With DFT-LDA, we obtain for BiSc3Se6 in Pm (remark: doubtful) a direction-averaged hole mass mh (harmonic mean) of 0.708 m0.

With hybrid DFT (HSE06), we obtain for FeH₂Ti₂ in I4/mmm a density of states N(E) averaged over approximately EF ± 0.2 eV of 0.149 states/eV per atom.

With DFT (PBEsol), we obtain for ClHNa₂O in P2₁/m a formation energy per atom of -1.56 eV/atom.

With DFT (r2SCAN), we obtain for ordered AlP₀.₅As₀.₅ in Pmc2₁ (on the lattice of Al2PSb) an average nearest-neighbor distance of 2.493 Å and a ⟨dNN⟩ (As site, 4-fold coordination) of 2.556 Å.

With N12, we obtain for CuLaYZn in P4mm a formation energy per atom of -0.20 eV/atom.

With hybrid DFT (HSE06), we obtain for CdHgSeTe in R3m (+2% biaxial strain in the (0001) plane) a theoretical direct gap Eg,dir of 0.250 eV, an E(ε) − E(0) of 6.246 meV per atom and a mean biaxial stress (tension positive) of 1.522 GPa.

With HSEsol, we obtain for MoSe₈Sn₂W in P3m1 (on the lattice of Sn2WMoS8) a theoretical electronic band gap of 0.00 eV.

Experiment gives Ba2LaO6Sb (R-3) a static permittivity of 15.8 (polycrystal, resonant modes of a filled microwave cavity). Calculations on Ba₂LaO₆Sb in C2/m with r2SCAN+D3(BJ)-ATM yield a low-frequency dielectric constant of 21.2.

Calculations on CdHgO₄V in Cm with hybrid DFT (HSE06) yield a maximum site-projected spin moment of 0.803 Bohr magnetons.

Calculations on Al₃As₃In₂P₂ in Imm2 (at 4 GPa) with CHGNet 0.3.0 (machine-learned potential) yield a volume of 23.0 Å³ per atom.

Calculations on AsCu₃Se₄ in P4̄3m with PET-OMAD-S (machine-learned potential) (remark: without LO-TO splitting) yield a highest optical phonon frequency at Γ of 212 cm⁻¹.

With MACE-MPA-0 (machine-learned potential), we obtain for Fe₄InTi₆Zn in I4/mmm a GH of 57.83 GPa, an aggregate Young's modulus Y (VRH) of 150.4 GPa, a highest phonon frequency at q = 0 for the cell used in the calculation of 320.5 cm⁻¹, an energy relative to the composition-weighted average of Ti₃Fe₂Zn and Ti₃Fe₂In in their P4/mmm forms of -2.225 meV per atom, a Poisson's ratio νH in the Hill approximation of 0.301 and a longitudinal sound speed in the polycrystalline material of 5.562 km s⁻¹.

With MS-B86bl, we obtain for Ti2WCu in Fm-3m a formation energy per atom of -0.04 eV/atom.

Calculations on Pb2Zn2STe3 in Pm with WC (remark: doubtful: it includes the strain energy of another functional's geometry) yield a formation energy per atom of -0.34 eV/atom.

With DFT (r2SCAN), we obtain for Al₄GaInN₃P₃ in Cm a formation energy per atom of -0.72 eV/atom.

Calculations on GeSeSnTe in R3m with PET-OMat-S (machine-learned potential) yield a bulk modulus of 29 GPa.

With DFT (r2SCAN), we obtain for ordered Sn₀.₂₅Ge₀.₇₅ in R3̄m (+3% uniaxial strain along [11-20]) a lowest zone-centre optic mode frequency (negative when imaginary) of 39.89 cm⁻¹.

With r2SCAN+D3(BJ), we obtain for CdHgSb4S8 in C2/m a crystallographic density Dx of 5.109 g/cm^3, an average nearest-neighbor distance of 2.467 Å, a unit-cell parameter a of 13.82 Å, a length of lattice vector b of 3.917 Å, a lattice constant c of 14.12 Å and a ∠(a, c) of the conventional cell of 116.0 deg.

With DFT (r2SCAN), we obtain for Ni₆SnTa in P4/mmm a crystallographic density Dx of 11.02 g/cm^3, an average nearest-neighbor distance of 2.555 Å, a unit-cell parameter a of 3.666 Å, a lattice constant c of 7.310 Å and a ⟨dNN⟩ (Ni site, 12-fold coordination) of 2.590 Å.

With PBEsol+DMFT, we obtain for InNTi₂ in R3m (on the lattice of Hf2InN) a largest long-lived d-shell local moment in the paramagnetic state of 0.151 Bohr magnetons, a largest instantaneous d-shell magnetic moment of 1.572 Bohr magnetons and a mass enhancement factor of 1.248.

With PET-MAD-S 1.6 (machine-learned potential), we obtain for In2Ga3NAs4 in R3m a bulk modulus of 69 GPa.

Calculations on ZnSe in Cm with DFT (r2SCAN) yield a highest phonon frequency at q = 0 for the cell used in the calculation of 228.1 cm⁻¹.

Calculations on HfPS in P4/nmm with MACE-MPA-0 (machine-learned potential) yield a bulk modulus of 101 GPa.

With LDA (VWN), we obtain for HfSe₂Te₂Zr in P2/m a theoretical electronic band gap of 0.00 eV.